K2Cs2TeO5 [P42/mnm, no. 136]
functional: r²SCAN
atomic volume: 20.3 A^3/atom
measured: volume 20.13 Å³/atom (diffraction)

RbLi2Be2H7 [Pnma]
functional: r²SCAN
heat of formation: -0.34 eV/atom

SrPt2Au3 [P6/mmm]
functional: r²SCAN
incompressibility: 129 GPa

CsLiN2H4 [P6222, no. 180]
functional: r²SCAN
electron effective mass for density of states calculations: 0.47 m₀
effective density of states in the conduction band at room temperature: 8.2e+18 cm⁻³
energy separation between the two lowest conduction bands: 1.31 eV
hole effective mass: 7.7 m₀
effective hole mass for density of states calculations: 14 m₀
hole effective density of states (Nv) at room temperature: 1.3e+21 cm⁻³

In2CdLiCl5 [Cmc21, no. 36]
functional: r2SCAN+rVV10
Cd 4d orbital occupancy per atom: 10
occupied Cd 4d band center relative to the valence band maximum: -8.41 eV
In 5s orbital occupancy per atom: 1.9
occupied In 5s band center relative to the valence band maximum: -2.35 eV
In 5p orbital occupancy per atom: 0.8
Cl 3p orbital occupancy per atom: 5.6

Rb4SrF6 [R-3c]
functional: r²SCAN
Rb 4p orbital occupancy per atom: 6.0
occupied Rb 4p band center relative to the valence band maximum: -7.26 eV
F 2p orbital occupancy per atom: 5.8
occupied F 2p band center relative to the valence band maximum: -0.40 eV

CeNi5Sn [P63/mmc]
functional: r²SCAN
heat of formation: -0.34 eV/atom

Ga2AuBaGe [I-4m2, no. 119]
functional: r²SCAN
450 nm reflectance: 55 %
550 nm reflectance: 58 %
633 nm reflectance: 57 %
650 nm reflectance: 58 %